Crystal, Space group, Case, Method, Remark, Result, experiment
B3NPAs, P3m1, -, PET-MAD-S 1.6 (machine-learned potential), -, second-order elastic constant C44 132.5 GPa, -
PdNiAuZn, P4/nmm, -, DFT (PBEsol), -, density of electronic states g(E) within roughly 0.4 eV on either side of the Fermi level 0.671 states/eV per atom; total-energy difference E − E(ordered F-43m) 3.612 meV atom⁻¹, -
LaGa6, Pm-3m, -, rSCAN, -, atomic volume 28.5 Å³/atom, -
LaLuF6, P2/m, "+2.4% uniaxial strain along [010], other dimensions held", DFT (PBE), doubtful, E_strain 2.676 meV atom⁻¹, -
RuFeTe4, P2/m, +1% [010] uniaxial strain, DFT (PBEsol), -, "E_strain 1.108 meV atom⁻¹; σ (uniaxial, tension positive) 1.673 GPa", -
ordered In0.25Ga0.75Sb, P3m1, -, DFT (PBEsol), doubtful, second-order elastic constant C44 21.72 GPa; Poisson's ratio (Hill) 0.278; Vickers hardness (empirical model) 3.783 GPa; aggregate compressional wave velocity VP 3.815 km s⁻¹; polycrystalline transverse sound velocity 2.115 km s⁻¹; Debye temperature from elastic wave velocities 225.6 K, -
titanium nitride fluoride (TiNF), F-43m, -, DFT (PBE), -, "relative permittivity εr (electronic contribution, averaged over directions) 10.44; static refractive index n(0) averaged over directions 3.231; ne − no 0.000", -
copper aluminate (CuAl2O4), Fd-3m, -, MACE-MPA-0 (machine-learned potential), -, formation energy per atom -2.41 eV atom⁻¹, "formation enthalpy -1824 kJ/mol (powder, DSC of the reaction with CO)"
CaAl2Si2, P-3m1, -, DFT (PBEsol), -, density of electronic states g(E) within roughly 0.2 eV on either side of the Fermi level 0.146 states/eV per atom; unscreened plasma energy averaged over polarisation directions 2.328 eV; ωp (basal plane) 2.550 eV; c-axis unscreened plasma energy 1.805 eV; ρ0λ averaged over transport directions 51.02 10⁻¹⁶ Ω m²; ab-plane ρ × λ 45.13 10⁻¹⁶ Ω m², -
ordered In0.75Ga0.25Te0.5Se0.5, F222, +1% [001] uniaxial strain, r2SCAN meta-GGA, -, longest In bond length in the first coordination shell 3.563 Å; average transverse strain -0.195 %, -
double perovskite Ba2ScTaO6, Fm-3m, -, DFT (PBE), -, calculated bandgap energy 3.02 eV, "band gap 4.66 eV (powder, diffuse reflectance)"
GaAl2BN4, Pm, -, HSE06 hybrid DFT, -, calculated lowest direct bandgap 4.877 eV, -
La3Ti2AlO9, P4/mmm, +2% equibiaxial strain in (100), DFT (PBEsol), -, density of electronic states g(E) within roughly 0.4 eV on either side of the Fermi level 0.332 states/eV per atom; E_strain 11.01 meV atom⁻¹; mean biaxial stress (tension positive) 7.266 GPa, -
ordered Ge0.2Si0.8C, I-4, constrained to the SnSi4C5 lattice, GLLB-SC, -, directional harmonic mean hole mass ⟨1/mh*⟩⁻¹ 0.465 m0, -
CuSbSe2, R3m, -, DFT (PBE), -, atomic volume 26.6 Å³/atom, -
Cu3Au-type ScPt3, -, -, DFT (PBE), -, wavenumber of the lowest-lying optical phonon at the Brillouin zone centre (negative if imaginary) 116.3 1/cm, -